Rb2KGdI6 [C2] by an estimate of Ce³⁺'s light (r²SCAN+U ΔSCF and a learned potential's force constants, scaled to measurement) -> estimated energy of Ce³⁺'s 5d-4f emission 3.15 eV
ThB2C [R-3m], (0001) surface by PBEsol -> work function 2.79 eV
Mg$_{5}$Te$_{4}$S [#119] by DD-r²SCANH with spin-orbit coupling -> theoretical band gap 3.57 eV
zirconium antimonide (Zr$_{4}$Sb$_{3}$) [#220] by HSE06 -> theoretical band gap 0.00 eV
niobium selenide (NbSe$_{3}$) [#11] by r²SCAN+rVV10 -> volume 21.4 Å³ per atom
hafnium zirconium nitride (HfZr$_{2}$N$_{4}$) [#62] by HSE06 -> theoretical least direct gap 1.18 eV, theoretical band gap with spin-orbit coupling 1.11 eV
Pb3V2O8 [P21/c] by r2SCAN -> volume 15.5 Å³ per atom [experiment: Pb3V2O8 (R-3m): volume 16.27 Å³/atom (diffraction)]
chalcopyrite ZnSiAs$_{2}$ (1 1 0) by the study of adsorption in HSE06+D4 (starting from r²SCAN+rVV10's structures) -> adsorption energy of O by HSE06+D4 0.23 eV, adsorption energy of S by HSE06+D4 -0.31 eV, adsorption energy of O less that of S by HSE06+D4 0.54 eV
copper vanadium rhenium oxide (Cu$_{8}$V$_{7}$ReO$_{32}$) [#8] by r²SCAN+U+rVV10 (remark: the magnetic order is undecided) -> largest atomic moment 0.68 μB, magnetisation 0.05 T, lead of parallel spins over the best other order 0.0 meV per magnetic atom
Bi8MoSb3S16Br4 [P-1] by r²SCAN+rVV10 -> volume 24.2 Å³ per atom
LiPd2Al [Fm-3m], (111) surface by r2SCAN -> surface energy 1.33 J/m²
barium lanthanum telluride (BaLa$_{2}$Te$_{4}$) [#122] by G0W0 with spin-orbit coupling -> theoretical band gap 2.00 eV
Y3CoAl3 [Imm2] by r2SCAN -> largest atomic moment 1.51 μB, magnetisation 0.05 T, size of the spin polarisation at Fermi level 9 %, lead of parallel spins over the best other order 18 meV per magnetic atom
Co2NiSi2 [Pmma] by r2SCAN (remark: the magnetic order is undecided) -> net magnetic moment 0.10 μB per atom
Gd2Ni3 [Cmce] by r2SCAN -> density 9.30 g/cm³, energy above competing phases 6 meV/atom, cohesive energy 4.72 eV/atom, states at Fermi level 0.67 per eV per atom
orthorhombic CaTiO3 [Pnma] by HSE06 with spin-orbit coupling where it matters, at 300 K -> density-of-states mass of the electrons in HSE06 1.25 mₑ
intermetallic AcNiSn [#62] by r2SCAN -> theoretical band gap 0.00 eV
thallium mercury tin telluride Tl2HgSnTe4 [I-42m] by HSE06 -> theoretical least direct gap 1.05 eV, density 7.58 g/cm³, energy above competing phases -8 meV/atom
copper cadmium aluminum selenide (CuCd$_{2}$AlSe$_{4}$) [#82] by the study of doping limits (r²SCAN+rVV10, against HSE06's band edges) -> n-type doping limit below the conduction-band bottom 0.43 eV, p-type doping limit above the valence-band top 0.34 eV, higher doping limit 0.43 eV
zirconium tantalum carbide (ZrTa$_{2}$C$_{2}$) [#71], (0 0 1) face by r2SCAN -> surface energy 2.78 J/m²
potassium barium gold antimonide (KBaAu$_{2}$Sb$_{2}$) [#164] by r2SCAN -> bulk modulus 38 GPa
calcite-type InBO3 [R-3c], Mg on In's site by r²SCAN, against HSE06's band edges -> defect's acceptor level, above the valence-band top 1.21 eV, defect's deepest level, from the nearer band edge 1.21 eV
AgZn2AlO4 [I-42m], carriers: electrons by a thermal average over PBEsol's bands (fitted to HSE06's) -> electrons' conductivity mass on HSE06's bands 0.313 mₑ
K$_{3}$TlTe$_{2}$O$_{6}$ (10$\bar{1}$0) [#143] by r²SCAN+rVV10 (remark: from the mean of two faces 0.4 eV apart; a learned potential puts a cut that couldn't be used 0.05 J/m² lower) -> semilocal ionisation energy 4.97 eV, semilocal electron affinity 1.81 eV